Calculated properties

[DFT-PBE] WMoO6 (No. 123): formation energy = -1.98 eV/atom
[DFT-PBEsol] HfGeSi2O8 (No. 119), biaxially strained by -3% in the (001) plane: hole mass (harmonic mean over directions) = 1.681 m_e, mean in-plane stress, positive in tension = -12.26 GPa
[DFT-PBEsol] HfZr2VO8 (No. 21): largest spin moment on one atom = 0.970 μB
[DFT-PBEsol] MnFeCoGa (No. 216): volume = 11.3 Å³/atom
[DFT-HSE06] matlockite-type SrFCl (P4/nmm): computed smallest direct gap = 7.337 eV
[DFT-PBE] CaCo6B4 (No. 191): magnetic moment = 0.06 μB/atom
[DFT-PBEsol] AuAg3 (No. 59), -1.2% uniaxial strain parallel to [010] (remark: doubtful): energy relative to the unstrained cell = 1.009 meV/atom
[rigid-ion Morse (force field)] SiGe3O8 (No. 71), external pressure of 1.5 GPa: volume = 9.1 Å³/atom
[PBE0@PBE] α-LiGaO2 (R-3m), -1.2% uniaxial strain along [11-20]: computed band gap = 6.52 eV [observed: unstrained LiGaO2 (orthorhombic, Pna21): band gap 5.6 eV]
[GFN1-xTB (tight binding)] 2H-GaAs: bulk modulus = 55 GPa [observed: GaAs (F-43m): bulk modulus 74.8 GPa]
[DFT (LDA)] Sn2Ge2STe3 (No. 8): computed band gap = 0.46 eV
[DFT-r2SCAN] Sr2ZrRuO6 (No. 87), biaxially strained by -1.5% in the (001) plane: spin polarisation near the Fermi level = -100 %, largest spin moment on one atom = 1.457 μB, energy relative to the unstrained cell = 6.286 meV/atom, mean in-plane stress, positive in tension = -4.937 GPa
[DFT-PBEsol] Pd2SbHg (Fm-3m): density of states within about 0.2 eV of the Fermi level = 0.349 states/eV per atom
[DFT-PBE] TaO2F (No. 131): computed smallest direct gap = 2.595 eV [observed: TaO2F (perovskite-type with empty A site, Pm-3m): band gap 4.1 eV (powder, diffuse reflectance)]
[r²SCAN+D3(BJ)] Se (No. 12) (remark: doubtful): density of states within about 0.2 eV of the Fermi level = 0.126 states/eV per atom
[GFN1-xTB (tight binding)] cubic GaN, +1.5% uniaxial strain parallel to [111]: energy relative to the unstrained cell = 1.508 meV/atom, uniaxial stress, positive in tension = 2.479 GPa
[rev-vdW-DF2] VPtS2Se2 (No. 164): volume = 19.4 Å³/atom
[DFT-PBEsol] Pb2HfTiO6 (No. 123): hole mass (harmonic mean over directions) = 0.425 m_e
[DFT-r2SCAN] TaN (No. 194) (remark: without LO-TO splitting): highest zone-center phonon = 683 cm-1
[MACE-MPA-0+D3(BJ) (machine-learned potential)] InGa3O6 (No. 8): formation energy = -1.93 eV/atom
[DFT-PBEsol] Ga6Te3SeS2, atomically thin sheet (remark: doubtful): ionization potential = 5.33 eV
[SevenNet-l3i5 (machine-learned potential)] Ga4P3Sb (No. 38) (remark: without LO-TO splitting): highest zone-center phonon = 326 cm-1
[DFT-HSE06] CrZrN2 (No. 123): magnetic moment = 0.74 μB/atom
[DFT-PBE] HfTiV2Si4 (No. 6): density of states within about 0.2 eV of the Fermi level = 0.632 states/eV per atom
[DFT (LDA)] Ni (Fm-3m), +1.6% uniaxial strain along [001]: computed band gap = 0.00 eV [observed: unstrained Ni (Fm-3m): band gap 0 eV (a metal, no gap)]
[DFT-PBE] rhombohedral GaLaO3 (R-3c) (remark: without LO-TO splitting): highest zone-center phonon = 663 cm-1
[DFT-PBEsol] AgTlS (No. 62): bulk modulus = 34 GPa
[SevenNet-0+D3(BJ) (machine-learned potential)] demicheleite-(Cl) (BiSCl) (Pnma), +1% biaxial strain in the (001) plane: volume = 25.3 Å³/atom [observed: unstrained BiSCl (Pnma): volume 25.33 Å³/atom (diffraction)]
[SCAN] CaSn (No. 63) (remark: doubtful): mean Fermi velocity = 4.103 10⁵ m/s
[PET-OMAD-S (machine-learned potential)] GeSi2 (No. 44), external pressure of 1 GPa (remark: without LO-TO splitting): highest zone-center phonon = 483 cm-1
[revTPSS] TaNbN2 (No. 123): density of states within about 0.2 eV of the Fermi level = 0.405 states/eV per atom, mean Fermi velocity = 8.532 10⁵ m/s
[PET-MAD-S 1.6 (machine-learned potential)] CsY2CuS4 (No. 63): bulk modulus = 57 GPa